Within r²SCAN, Co2FeGa (Fm-3m) is found to have a formation energy of -0.25 eV per atom. As measured, it has a formation enthalpy of -103 kJ/mol (give or take 0.027, at 298 K, by direct synthesis calorimetry).